| compound | symmetry | case | theory | remark | result | lab value |
|---|---|---|---|---|---|---|
| FeCo4Al | #156 | - | DFT (r2SCAN) | - | density ρ 7.75 g cm⁻³; energy above the lowest-energy combination of other phases 36 meV atom⁻¹; E_coh 4.75 eV/atom; DOS at the Fermi level 0.63 per eV per atom | - |
| Hf8C4N | R-3m | (10-17) surface | DFT (r2SCAN) | - | vacuum work function 3.24 eV | - |
| TlBrCl | #42 | - | G₀W₀@r2SCAN (with r2SCAN's spin-orbit coupling added) | - | computed spin-orbit-corrected G0W0 minimum direct gap 4.42 eV; computed difference between the direct and fundamental band gaps (G0W0+SOC) 0.65 eV | - |
| La3Ru2B2N3 | #139 | - | DFT (r2SCAN) | - | compression modulus 167 GPa | - |
| HfZn | #221 | (221)-oriented surface | DFT (r2SCAN) | - | vacuum work function 3.99 eV | - |
| claudetite (diarsenic trioxide) | - | - | r2SCAN+rVV10 | - | density ρ 4.29 g cm⁻³; energy above the lowest-energy combination of other phases -127 meV atom⁻¹; E_coh 4.23 eV/atom | density 4020 kg/m³ (monoclinic (claudetite II)), cohesive energy 4.1007 eV per atom (claudetite, 0 K) |
| Mg2HgZn2Se5 | C2 | (30-2) surface | r2SCAN+rVV10 | - | ionization energy 6.09 eV | - |
| Fe2IrGa | #216 | - | DFT (r2SCAN) | - | density ρ 11.97 g cm⁻³; energy above the lowest-energy combination of other phases 22 meV atom⁻¹; E_coh 5.08 eV/atom; DOS at the Fermi level 0.63 per eV per atom | - |
| TbCl2F | #15 | - | rev-vdW-DF2 | 4f moments left out | magnetic moment 0.00 μ_B/atom | - |
| PbBiVO5 | #2 | - | DFT (r2SCAN) | - | density ρ 7.03 g cm⁻³; energy above the lowest-energy combination of other phases -9 meV atom⁻¹; E_coh 4.94 eV/atom | - |
| Ti10CoSnSb4 | I422 | - | DFT (r2SCAN) | - | magnetic moment 0.10 μ_B/atom | - |
| Sc5Ge2 | C2/c | (111) surface | r2SCAN+rVV10 | - | vacuum work function 2.96 eV | - |
| olivine Er2ZnS4 | - | - | DD-RSH-CAM | 4f levels left out | computed Eg^dir − Eg (DD-RSH-CAM) 0.00 eV | - |
| CuAlSeS | I212121 | - | hybrid DFT (HSE06) | - | computed direct band gap 2.63 eV; computed band-gap energy (incl. SOC) 2.61 eV | - |
| Nb3NiSi3 | C2/m | (20-1) surface, no spin | DFT (r2SCAN) | - | vacuum work function 4.52 eV | - |
| magnesium orthogermanate (Mg2GeO4) | #74 | - | DFT (r2SCAN) | - | compression modulus 163 GPa | Mg2GeO4 (Pnma): bulk modulus 124.6 GPa (powder, synchrotron XRD in a diamond-anvil cell) |